Simulation summary

DFT-HSE06 gives Na2LiAlF6 (space group P2_1/c, no. 14) a calculated direct gap Eg^dir of 9.93 eV.

DFT-HSE06 predicts that PtO2 (space group Pnma, no. 62) has a calculated direct gap Eg^dir of 2.48 eV.

DFT-HSE06 predicts that Zr2(CN2)N2 (space group P-3m1, no. 164) has a calculated direct gap Eg^dir of 3.40 eV.

DFT-HSE06 gives AuGeAs (space group Cc, no. 9) a calculated direct gap Eg^dir of 0.54 eV.

DFT-r2SCAN gives NaMgF3 (space group Pnma, no. 62) a calculated direct gap Eg^dir of 8.04 eV.

DFT-HSE06 gives Ga2Al4O9 (space group C2/c, no. 15) a calculated direct gap Eg^dir of 6.37 eV.

DFT-HSE06 predicts that Cs2AuP (space group Cmcm, no. 63) has a calculated direct gap Eg^dir of 1.37 eV.

DFT-HSE06 gives WPtIn4 (space group F222, no. 22) a calculated direct gap Eg^dir of 1.10 eV.

DFT-HSE06 gives RuSi2 (space group Cmce) a calculated direct gap Eg^dir of 1.14 eV.

DFT-HSE06 gives As2Te2IBr (space group P3m1) a calculated direct gap Eg^dir of 1.37 eV.

DFT-HSE06 gives Pb2PoSe (space group R-3m) a calculated direct gap Eg^dir of 0.64 eV.

DFT-HSE06 gives Na2O (space group Fm-3m) a calculated direct gap Eg^dir of 3.50 eV.

DFT-HSE06 predicts that alpha-Bi2O3 (space group P2_1/c, no. 14) has a calculated direct gap Eg^dir of 3.59 eV. When Bi2O3 (β, tetragonal, P-421c) is measured, the band gap is 2.58 eV.

DFT-HSE06 predicts that LaScO3 (space group R3c, no. 161) has a calculated direct gap Eg^dir of 5.87 eV. As measured, LaScO3 (Pnma) has a band gap of 6.0 eV (onset of optical conductivity).

DFT-HSE06 predicts that CsAsO2 (space group Cc, no. 9) has a calculated direct gap Eg^dir of 4.57 eV.

DFT-r2SCAN predicts that NaCa3SbO6 (space group R-3c, no. 167) has a calculated direct gap Eg^dir of 4.37 eV.

DFT-HSE06 gives SrPbGeSe4 (space group Ama2, no. 40) a calculated direct gap Eg^dir of 2.35 eV.

DFT-HSE06 gives KBaSb (space group P-62m) a calculated direct gap Eg^dir of 0.95 eV and a ρ_calc of 3.81 g/cc.

DFT-r2SCAN predicts that Na2HgS2 (space group Ibam, no. 72) has a calculated direct gap Eg^dir of 1.62 eV.

DFT-r2SCAN gives KP2N3F2 (space group P-6) a calculated direct gap Eg^dir of 3.90 eV.

DFT-HSE06 predicts that BaAg2Te2 (space group Pnma, no. 62) has a calculated direct gap Eg^dir of 1.47 eV.

DFT-HSE06 predicts that K2Na2BaSb2 (space group R-3m, no. 166) has a calculated direct gap Eg^dir of 1.50 eV.

DFT-HSE06 predicts that AgIn2Te3I (space group Cm, no. 8) has a calculated direct gap Eg^dir of 1.34 eV.

DFT-HSE06 predicts that SrSn2Se4 (space group Ama2, no. 40) has a calculated direct gap Eg^dir of 1.62 eV.